PET-OMat-S (machine-learned potential) gives Ag2IBr (space group P4/mmm, no. 123) a V/N of 27 A^3/atom.

PBEsol gives Au2CuSn3 (space group P-3m1) (+1.5% uniaxial strain along [0001]) a V/N of 21 A^3/atom.

PET-MAD-S 1.6 (machine-learned potential) predicts that Hg2Cd3S4Se (space group R3m, no. 160) has a V/N of 26 A^3/atom.

GFN1-xTB (tight binding) predicts that SnSi3CGe3 (space group Cm, no. 8) has a V/N of 21 A^3/atom.

PBEsol predicts that In4SbAs3 (space group P3m1) (-1.6% biaxial strain in the (0001) plane) has a V/N of 29 A^3/atom.

LDA gives MgZn3S4 (space group P3m1, no. 156) a V/N of 19 A^3/atom.

PBE gives TiSiO4 (space group C2221, no. 20) a V/N of 19 A^3/atom.

revPBE predicts that RbInZr2O6 (space group I-42m, no. 121) (at 6 GPa) has a V/N of 13 A^3/atom.

PET-OMat-S (machine-learned potential) predicts that Mg5STe4 (space group R3m, no. 160) has a V/N of 32 A^3/atom.

PBEsol gives TaP (space group I41md, no. 109) a V/N of 15 A^3/atom.

PBEsol predicts that KCuMnN2 (space group P-4m2, no. 115) has a V/N of 15 A^3/atom.

PET-OMat-S+D3(BJ) (machine-learned potential) predicts that Li2CdSnS4 (space group I-42m, no. 121) has a V/N of 22 A^3/atom. Experiment gives Li2CdSnS4 (Pmn21) a volume of 22.48 Å³/atom (296 K, diffraction).